When Mo2CrS2Se4 (P3m1, trigonal) is calculated with rVV10 (remark: not the ground state; doubtful), the formation energy is -0.60 eV/atom.
When CaNi2P2 (I4/mmm) is calculated with LDA, the density of states within about 0.2 eV of the Fermi level is 0.436 states/eV per atom.
When chalcopyrite AgGaSe2 is calculated with HSE, the calculated band gap is 1.39 eV. When AgGaSe2 (I-42d) is measured, the band gap is 1.76 eV (powder, room-temperature reflectance).
We ran HSE06+D3(BJ) on HfMoS3Te (P3m1) and found that its lowest optical phonon at the zone centre (negative if imaginary) is 30.24 cm⁻¹.
We ran GGA-PBEsol on CaCu4As2 (calcium copper arsenide) (R-3m, rhombohedral) (+4.5% [0001]/[1-100] shear strain) (remark: without LO-TO splitting) and found that its highest zone-center phonon is 234 cm-1.
We ran GGA-PBEsol on intermetallic Pd5Cd (P4/mmm, tetragonal) (remark: without LO-TO splitting) and found that its highest zone-center phonon is 217 cm-1.
When GeSn6C (P3m1, trigonal) is calculated with GGA-PBEsol, the lowest optical phonon at the zone centre (negative if imaginary) is 22.44 cm⁻¹.
When ordered KBr0.2I0.8 (I4/mmm, tetragonal) is calculated with PET-MAD-S 1.6 (machine-learned potential), the elastic constant C44 is 4.46 GPa, the Poisson's ratio (Hill average) is 0.253, the longitudinal speed of sound in a polycrystal is 2.700 km/s, the transverse speed of sound in a polycrystal is 1.552 km/s and the elastic Debye temperature is 146.8 K.